CdZnO₂ (#156) by r2SCAN+D3(BJ) → theoretical band gap 0.4 eV
Cd₂BeS₃ (#156) by GGA-PBEsol → hole mass (harmonic mean over directions) 0.399 m_e
Ca₄ZnO₅ (#87) by rigid-ion Morse (force field) → volume 13 Å³ per atom
δ-TaN (#225) by GGA-PBEsol → volume 10 Å³ per atom; vs measured: TaN (P6/mmm): volume 11.28 Å³/atom (diffraction)
NbCo2 (Fd-3m), on the lattice of MoCo2 by SevenNet-0 (machine-learned potential) (remark: without LO-TO splitting) → highest zone-center phonon 347 cm⁻¹
BaFe₂HfO₆ (#146), (0001)-plane biaxial strain: -3.6% by PBE+U → magnetic moment 0.0 μB per atom
GeSi2 (I-4m2), +1% biaxial strain in the (001) plane by GW (G₀W₀@PBE) → theoretical band gap 0.8 eV
blue gold (AuIn₂) by GGA-PBEsol → elastic constant C44 24.69 GPa, Poisson's ratio (Hill average) 0.357, longitudinal speed of sound in a polycrystal 3.125 km/s, transverse speed of sound in a polycrystal 1.474 km/s, elastic Debye temperature 172.9 K; vs measured: Debye temperature 187 K
TiNbO₄ (#44) by GGA-PBEsol → density of states within about 0.2 eV of the Fermi level 0.613 states/eV per atom, largest spin moment on one atom 0.000 μB
YBr (P-3m1), on the lattice of YI by r2SCAN+D3(BJ) → lowest optical phonon at the zone centre (negative if imaginary) 26.39 cm⁻¹
HgCu₂ (#164) by GGA-PBEsol → volume 15 Å³ per atom
AgCu3O2 (Cmce), -2% biaxial strain in the (001) plane by DFT-LDA → volume 13 Å³ per atom
CaF2 (Fm-3m), +1.5% uniaxial strain along [110], other dimensions held by PET-OMAD-S (machine-learned potential) → lowest optical phonon at the zone centre (negative if imaginary) 234.9 cm⁻¹
OsIrGe (#129) by SevenNet-l3i5 (machine-learned potential) → volume 15 Å³ per atom
zinc-blende BP (#216) by GGA-PBEsol → shear modulus (Hill average) 163.6 GPa, Young's modulus (Hill average) 371.0 GPa, elastic constant C11 345.9 GPa, elastic constant C12 80.69 GPa, elastic constant C44 188.2 GPa; vs measured: shear modulus 136 GPa, Young's modulus 324 GPa, C11 354 GPa (single crystal, picosecond interferometry at room temperature), C12 100 GPa (zincblende, 298 K, Brillouin scattering), C44 160 GPa (zincblende, 298 K, Brillouin scattering)
Bi2SbAsSe3Te3, sheet by HSE06 hybrid DFT (remark: doubtful) → ionization energy 5.7 eV
Ag₁₁CuSn₄ (#42), (010)-plane biaxial strain: +1.5% by GGA-PBE → volume 19 Å³ per atom
MgZn₃O₄ (#156) by GGA-PBE → volume 12 Å³ per atom
W2S3Se (P-6m2), P-6m2 order with 20% unlike pairs by PBE+D3(BJ) → formation energy -0.8 eV per atom
L12 Fe₃Al, non-spin-polarized by GGA-PBEsol → theoretical band gap 0.0 eV; vs measured: Fe3Al (Fm-3m): band gap 0 eV (metallic, no gap)
Ti₂PbC (#194), (0001)-plane biaxial strain: +1.5% by GGA-PBEsol → volume 16 Å³ per atom
WVC₂ (#25), (100)-plane biaxial strain: -0.75% by GGA-PBE → density of states within about 0.2 eV of the Fermi level 0.735 states/eV per atom, mean Fermi velocity 2.994 10⁵ m/s, energy relative to the unstrained cell 2.467 meV/atom, mean in-plane stress, positive in tension -5.217 GPa
cubic NbN by GGA-PBE → density of states within about 0.2 eV of the Fermi level 0.466 states/eV per atom, mean Fermi velocity 8.327 10⁵ m/s, energy relative to the WC type structure 178.0 meV/atom
C15 ZrMo₂ (#227) by GGA-PBE → density of states within about 0.2 eV of the Fermi level 0.557 states/eV per atom
In₄Al₂P₃Sb₃ (#156), +2.25% uniaxial strain parallel to [0001] by r2SCAN meta-GGA → volume 29 Å³ per atom
LiSb₂NbO₆ (#99) by PBE+D3(BJ) → electron effective mass 0.61 electron masses
WMoSeS₂Te, isolated sheet, uniaxial strain of +1.6% parallel to the shortest primitive vector, no Poisson relaxation by HSE06@PBE → theoretical smallest direct gap 2.125 eV
wurtzite SiC, (0001)-plane biaxial strain: -1% by GW (G₀W₀@PBE) → theoretical band gap 3.0 eV; vs measured: unstrained SiC (2H, P63mc): band gap 3.2 eV
hcp Au, (11-20)-plane biaxial strain: -0.5% by SevenNet-l3i5 (machine-learned potential) → volume 18 Å³ per atom; vs measured: unstrained Au (P63/mmc): volume 17.77 Å³/atom (diffraction)
NaCl-type AgCl, -1.5% uniaxial strain parallel to [110] by GGA-PBEsol (remark: without LO-TO splitting) → highest zone-center phonon 124 cm⁻¹; vs measured: unstrained AgCl (Fm-3m): highest zone-centre phonon 105 cm⁻¹ (290 K, far-infrared reflection)
NaHTeO₄ (#14) by LAK → theoretical smallest direct gap 3.157 eV
LiNbS₃ (#148), [1-100] axis strained by +1.5%, remaining dimensions unchanged by GGA-PBEsol → mean distance to the nearest neighbour 2.370 Å, shortest distance from S to its first shell of neighbours 2.330 Å, longest distance from S to its first shell of neighbours 2.630 Å